First-principles data

Q: What does DFT (r2SCAN) give for Tc$_5$Si$_3$ (technetium silicide) in Pbam (remark: the magnetic order is undecided)?
A: The highest magnetic moment on any atom is 0.38 Bohr magnetons, the spontaneous magnetization is 0.00 T, the magnitude of the spin polarisation P at the Fermi energy is 0.00 % and the FM stabilisation energy against the most favourable competing order is -2 meV per magnetic atom.

Q: What does DFT (r2SCAN) give for NSb$_2$Ti$_6$ in P$\bar{3}$m1 (remark: the magnetic order is undecided)?
A: The highest magnetic moment on any atom is 0.03 Bohr magnetons, the spontaneous magnetization is 0.03 T, the magnitude of the spin polarisation P at the Fermi energy is 7 % and the FM stabilisation energy against the most favourable competing order is 0.0 meV per magnetic atom.

Task: estimate the DFT (r2SCAN) result for the Ti-V compound TiV$_2$ in P6/mmm (remark: the magnetic order is undecided).
Answer: highest magnetic moment on any atom 0.45 Bohr magnetons, spontaneous magnetization 0.15 T, magnitude of the spin polarisation P at the Fermi energy 16 % and FM stabilisation energy against the most favourable competing order 3 meV per magnetic atom

In the lab, MnO2 (rutile, P42/mnm) shows an ordered moment of 2.34 μB (for Mn, neutron scattering).
Q: What does r2SCAN+U give for ramsdellite MnO2 in Pnma?
A: The highest magnetic moment on any atom is 2.59 Bohr magnetons, the spontaneous magnetization is 0.00 T and the FM stabilisation energy against the most favourable competing order is -25 meV per magnetic atom.

Experiment gives CuO3Se (Pnma) a saturation moment per atom of 0.14 μB (powder, magnetometry). Experiment gives CuO3Se (monoclinic, P21/c) an ordered moment of 0.73 μB (for Cu, 1.5 K, neutron diffraction).
Task: estimate the r2SCAN+U result for CuO$_3$Se in Pbca.
Answer: highest magnetic moment on any atom 0.72 Bohr magnetons, spontaneous magnetization 0.00 T and FM stabilisation energy against the most favourable competing order -16 meV per magnetic atom

Task: estimate the DFT (r2SCAN) result for FeSb$_2$ (iron antimonide) in Pnnm.
Answer: highest magnetic moment on any atom 2.03 Bohr magnetons, spontaneous magnetization 0.00 T and magnitude of the spin polarisation P at the Fermi energy 0.00 %

Q: What does DFT (r2SCAN) give for Fe$_5$CoB$_2$ (iron cobalt boride) in Pmn2$_1$?
A: The highest magnetic moment on any atom is 2.62 Bohr magnetons, the spontaneous magnetization is 1.98 T, the magnitude of the spin polarisation P at the Fermi energy is 37 % and the FM stabilisation energy against the most favourable competing order is 100 meV per magnetic atom.

Q: What does DFT (r2SCAN) give for ZrTi2 in P6/mmm?
A: The highest magnetic moment on any atom is 0.78 Bohr magnetons, the spontaneous magnetization is 0.00 T, the magnitude of the spin polarisation P at the Fermi energy is 0.00 % and the FM stabilisation energy against the most favourable competing order is -17 meV per magnetic atom.